Simulation summary

Q: What does DFT-HSE06 give for PbS [Amm2]?
A: The computed E$_g$ (direct) is 1.241 eV.
In the lab, PbS (rocksalt, Fm-3m) shows a smallest direct gap of 0.41 eV (300 K).

Q: What does DFT-PBEsol give for BaCuBiS$_3$ [P2$_1$/m, #11] (-0.75% strain applied along the [010] axis)?
A: The computed E$_g$ (direct) is 0.994 eV.

Q: What does CAM-B3LYP give for C$_4$H$_{10}$N$_4$Se$_2$ [P$\bar{1}$, #2] (at a pressure of 4 GPa)?
A: The computed E$_g$ (direct) is 7.072 eV.

Q: What does DFT-r2SCAN give for Hf$_4$ZrSnN$_8$ [Amm2, #38] (-1.2% strain applied along the [010] axis)?
A: The computed E$_g$ (direct) is 0.824 eV.

Task: estimate the HLE17 result for SrPbHgO$_2$Cl$_2$ [Cm, #8].
Answer: computed E$_g$ (direct) 3.670 eV

Task: estimate the DFT-HSE06 result for orthorhombic bismuth selenide [Pnma, #62] (biaxially strained by -0.75% in the (001) plane).
Answer: computed E$_g$ (direct) 1.542 eV
In experiments on unstrained Bi2Se3 (R-3m), the band gap is 0.3 eV (298 K).

Q: What does LC-ωPBE give for PbCd$_2$ZnSe$_4$ [P1, #1]?
A: The computed E$_g$ (direct) is 6.648 eV.

Task: estimate the HSE06+D3 result for C12H10Cl2HgN2O4 [P-1] (-1.5% biaxial strain in the (001) plane).
Answer: computed E$_g$ (direct) 3.710 eV

Task: estimate the DFT (LDA) result for C$_{10}$H$_8$Br$_2$Fe [P2$_1$, #4] (at a pressure of 3 GPa).
Answer: computed E$_g$ (direct) 2.740 eV

Q: What does DFT-PBEsol give for ilmenite-type zinc metatitanate [R$\bar{3}$, #148] ((0001) biaxial strain, ε$_∥$ = +3%, ε$_⊥$ = 0)?
A: The computed E$_g$ (direct) is 3.016 eV.
In the lab, unstrained ZnTiO3 (R-3) shows a band gap of 3.06 eV.

Q: What does DFT-PBEsol give for Al$_2$GaPAs$_2$ [Imm2, #44]?
A: The computed E$_g$ (direct) is 1.604 eV.

Task: estimate the DFT-PBEsol result for BaBi$_2$O$_6$ [C2/c, #15] (remark: doubtful: it relaxed to a cell whose proportions differ from the given one's by over 8%).
Answer: computed E$_g$ (direct) 1.206 eV
In experiments on BaBi2O6 (P-31m), the band gap is 2.6 eV (powder, 295 K, diffuse reflectance).

Q: What does DD-RSH-CAM give for MgZn$_5$Se$_2$Te$_4$ [P3m1, #156] ((0001) biaxial strain, ε$_∥$ = +2.4%, ε$_⊥$ = 0)?
A: The computed E$_g$ (direct) is 1.852 eV.

Q: What does optPBE-vdW give for BaSrY2O5 [P-1]?
A: The computed E$_g$ (direct) is 3.311 eV.

Q: What does r2SCANh give for C$_6$H$_6$O$_4$ [P2$_1$, #4] (at a pressure of 1 GPa)?
A: The computed E$_g$ (direct) is 4.333 eV.

Task: estimate the DFT-HSE06 result for CsAg$_2$P [I4$_1$/amd, #141] (at the lattice parameters of CsAu$_2$P).
Answer: computed E$_g$ (direct) 1.988 eV